Calculated properties

SiSn [F-43m], (110) surface, 10.7 Å film, hydrogen-capped by HSE06@PBE → electron affinity (EA) 3.31 eV
cubic SnSe2 [Fd-3m, No. 227] by PBE → calculated smallest direct gap 0.512 eV; vs observed: SnSe2 (CdI2 type (C6), P-3m1): smallest direct gap = 1.62 eV (direct transition, optical absorption)
trigonal MgGeN2 (11-20) [P3m1, No. 156], 9.6 Å film by PBEsol → E_vac − E_VBM 4.86 eV
hexagonal BaSi2 (11-20) [P6/mmm, No. 191], 10.3 Å film by PBEsol → mean NN distance 2.721 Å, slab thickness d between the centres of the outermost atoms 8.728 Å, min. internuclear distance 2.359 Å
trigonal ZnMnOTe (11-20) [P3m1, No. 156], 3.9 Å film by SevenNet-l3i5 (machine-learned potential) → surface energy σ 0.04 J/m²
cubic BiPtGd [F-43m, No. 216] by PBEsol → maximum local spin moment 6.813 μ_B; vs observed: ordered moment = 7.6 μB (half-Heusler (MgAgAs type), for Gd, 0 K, neutron powder diffraction)
CdO [F-43m], (110) surface, 7.2 Å film by MACE-MPA-0 (machine-learned potential) → surface energy σ 0.71 J/m²; vs observed: CdO (Fm-3m): mean surface energy = 0.5 J/m² (rough surface enthalpy from heat of dissolution of powder, heat of solution calorimetry)
orthorhombic MoWNb (010) [Fmm2, No. 42], 4.5 Å film by r²SCAN → mean NN distance 2.606 Å, slab thickness d between the centres of the outermost atoms 2.364 Å, min. internuclear distance 2.534 Å
monoclinic AlGa2N2P [Cm, No. 8] by HSE06 → calculated widest band gap in the vicinity of the Fermi level 0.413 eV, calculated energy gap between occupied and unoccupied states 0.413 eV
trigonal VTaC (11-20) [P3m1, No. 156], 6.0 Å film by PBE (remark: doubtful: it includes the strain energy of another functional's geometry) → surface energy σ 3.45 J/m²
orthorhombic CuMgSe2 (100) [Pmn21, No. 31], 8.0 Å film by LDA → DOS near EF (about ±0.2 eV) 0.563 states/eV per atom
rhombohedral Ge5Si3 [R3m, No. 160], Vac_Si⁰ defect (site 3 of 3), 32-atom cell by r²SCAN → average outward displacement of the defect's nearest neighbors -0.061 Å, maximum displacement of a host atom from its unrelaxed position 0.447 Å
monoclinic Ti2ZrN3 [C2/m, No. 12] by r²SCAN → a-axis length 13.51 Å, lattice parameter b 3.090 Å, c 6.180 Å, ρ 6.061 g/cm³, mean NN distance 2.132 Å, angle between the a and c axes of the conventional cell 103.4 deg
Sn2GeSb6Te12, sheet by PBE → electron affinity (EA) 4.29 eV
hexagonal YLaCl6 [P-6, No. 174] by PBE (remark: doubtful: it includes the strain energy of another functional's geometry) → ΔEf -2.35 eV/atom
hexagonal MoP (11-20), 8.1 Å film by LDA (remark: doubtful: it includes the strain energy of another functional's geometry) → surface energy σ 2.94 J/m²